Simulation summary

cubic SrTiO₃ (space group Pm3̄m), under biaxial strain of -1.2% in the (111) plane / rigid-ion Morse (force field) / volume: 11.9 Å³/atom; vs experiment: unstrained SrTiO3 (Pm-3m): volume = 11.91 Å³/atom (diffraction)
NdY₂O₄Cl (space group P4/mmm) / HSE06 hybrid DFT / net magnetic moment: 0.38 μB/atom
Mg₂AgAl (space group P6₃/mmc) / AM05 / density of states within about 0.2 eV of the Fermi level: 0.300 states/eV per atom
Li2TeCl6 (space group P-31m), +4.5% uniaxial strain along [1-100], other dimensions held / r²SCAN+D3(BJ) / calculated smallest direct gap: 2.868 eV
La₂Mo₂C₃ (space group C2/m), under biaxial strain of +3% in the (100) plane / optB88-vdW / calculated band gap: 0.00 eV
Co₂FeNi₃ (space group P4/mmm) / WC / density of states within about 0.2 eV of the Fermi level: 0.997 states/eV per atom / spin polarisation near the Fermi level: -64.13 % / largest spin moment on one atom: 2.493 μB
MgHgTe2 (space group Pmn21), +1.5% uniaxial strain along [010] / HSE06 hybrid DFT / longest distance from Hg to its first shell of neighbours: 2.858 Å / mean transverse strain: -0.486 %
VN (space group I4₁md) / GAM / elastic constant C44: 238.7 GPa / Poisson's ratio (Hill average): 0.171 / longitudinal speed of sound in a polycrystal: 10.27 km/s / transverse speed of sound in a polycrystal: 6.465 km/s / elastic Debye temperature: 1033 K; vs experiment: VN (Fm-3m): Poisson's ratio = 0.256 (film, VRH average of measured elastic constants); VN (NaCl type, Fm-3m): Debye temperature = 527 K (298 K, diffraction, X-ray Debye-Waller factors)
HfTi₂Cr₂N₅ (space group R3m), under biaxial strain of +0.8% in the (0001) plane / PBEsol+DMFT / largest lasting moment of a d shell in the paramagnet: 2.639 μB / largest instantaneous moment of a d shell: 2.925 μB
SnTaS2Te2 (space group P3m1) / DFT-LDA (remark: doubtful: it includes the strain energy of another functional's geometry) / formation energy: -0.42 eV/atom
Rh6SnPb (space group C2/m), Cmmm order / mBEEF / density of states within about 0.4 eV of the Fermi level: 1.019 states/eV per atom
Pb2NbSnO6 (space group P4/mmm) / r²SCAN+rVV10 / reflectance at 589 nm: 9.907 % / refractive index at 589 nm: 1.881 / extinction coefficient at 589 nm: 0.225 / refractive index at 193 nm: 2.412 / extinction coefficient at 193 nm: 1.634
CrCo₄Ga₃ (space group P4/mmm) / DFT-LDA / lowest optical phonon at the zone centre (negative if imaginary): 105.8 cm⁻¹
IrCu₂Ni (space group I4/mmm) / PET-OMat-S (machine-learned potential) (remark: without LO-TO splitting) / highest zone-center phonon frequency: 244 cm-1
Zr₂HgAl (space group P4/mmm) / SOGGA / elastic Debye temperature: 296.3 K
Sn3HfS3Se5 (space group P3m1), +2% biaxial strain in the (0001) plane, other dimensions held / r²SCAN+rVV10 / median energy of the optical transitions: 4.796 eV / energy relative to the unstrained cell: 9.008 meV/atom / mean in-plane stress, positive in tension: 2.847 GPa